Computed values

SrMg$_2$PAs in P3m1, #156, using the CaMg$_2$PAs cell parameters by DFT-LDA -> computed smallest direct gap 2.114 eV
CaSr$_3$S$_4$ in P4/mmm, #123 by evGW0@r2SCAN -> computed smallest direct gap 4.363 eV
SiGe in R$\bar{3}$m, #166 by WC -> computed smallest direct gap 0.610 eV
Ga$_4$AlP$_2$As$_3$ in R3m, #160 by HSE06 hybrid DFT -> computed smallest direct gap 1.902 eV
Ba$_2$SrBr$_6$ in P$\bar{6}$2m, #189 by PBE0 -> computed smallest direct gap 5.496 eV
Rb2HgO2 in I4/mmm, -1% biaxial strain in the (110) plane by HSE06@PBE -> computed smallest direct gap 3.725 eV
SrTa2S5O in Cm by DFT (PBEsol) -> computed smallest direct gap 1.267 eV
Ag4TiTe4 in I-42m, -4.5% biaxial strain in the (110) plane, other dimensions held by HISS+SOC -> computed smallest direct gap 1.988 eV, energy relative to the unstrained cell 37.26 meV/atom, mean in-plane stress, positive in tension -5.060 GPa
InAlPAs in Cm, #8 by evGW@r2SCAN -> computed smallest direct gap 2.113 eV
Y$_2$C$_3$N$_6$ in C2/m, #12, +1.2% (001) biaxial strain by LC-ωPBE -> computed smallest direct gap 8.996 eV, energy relative to the unstrained cell 1.967 meV/atom, mean in-plane stress, positive in tension 2.035 GPa
YAgSe$_2$ in P$\bar{4}$2$_1$m, #113 by SCAN+rVV10 -> computed smallest direct gap 1.283 eV
Ca$_4$N$_2$ClI in P$\bar{6}$m2, #187, -1% strain applied along the [11$\bar{2}$0] axis by GW (G₀W₀@r2SCAN) -> computed smallest direct gap 3.843 eV
Lu$_2$GeMoO$_8$ in I$\bar{4}$, #82, using the La$_2$GeMoO$_8$ cell parameters by mTASK -> computed smallest direct gap 3.199 eV
Sr$_2$Cd$_3$O$_5$ in Cmmm, #65 by HSE06 hybrid DFT (remark: doubtful) -> computed smallest direct gap 1.882 eV
Mg2Ga2Se3Te2 in P-3m1, on the lattice of Mg2Al2Se3Te2 by HSE06+D3(BJ) -> computed smallest direct gap 2.197 eV
Cu$_2$InGaO$_4$ in Pmma, #51 by r2SCANh -> computed smallest direct gap 1.731 eV
Sr$_2$GeO$_4$ in I4/mmm, #139, +1% (001) biaxial strain by r2SCAN meta-GGA -> computed smallest direct gap 3.803 eV
TiFe$_2$Pb in Fm$\bar{3}$m, #225 by HSE06 hybrid DFT -> computed smallest direct gap 1.304 eV
LiYSeTe in P3m1 by DD-PBE0 -> computed smallest direct gap 3.416 eV
RbLaPbF$_6$ in P3, #143, using the CsLaPbF$_6$ cell parameters by r2SCANh -> computed smallest direct gap 6.422 eV
2H-MoTe2 in P63/mmc by evGW0@PBEsol -> computed smallest direct gap 1.397 eV; vs measured: smallest direct gap 1.03 eV (room-temperature photoluminescence)
beta-SrCN$_2$, [11$\bar{2}$0]–[0001] shear strain: +3.6% by MN12-SX -> computed smallest direct gap 4.435 eV
GaAl3Sb3As in Pmm2, +1.5% biaxial strain in the (100) plane, other dimensions held by HSE06 hybrid DFT -> computed smallest direct gap 1.106 eV, energy relative to the unstrained cell 5.491 meV/atom, mean in-plane stress, positive in tension 2.059 GPa
hexagonal ZnTiO$_3$, +2.4% (0001) biaxial strain by HSE06 hybrid DFT -> computed smallest direct gap 4.737 eV; vs measured: unstrained ZnTiO3 (R-3): band gap 3.06 eV